DFT results

- Sc2Ni [Fd-3m, cubic], compare: structure: PBEsol against the same structure E − E_ref (PBEsol, ref: lower-energy structure in the trial report) 10 meV per atom
- ordered Ba0.5Sr0.5CN2 [P4/nbm, tetragonal], site: Ba: PBEsol ΔSCF, scaled to measurement estimated energy of the first Ce³⁺ 4f–5d absorption band 2.80 eV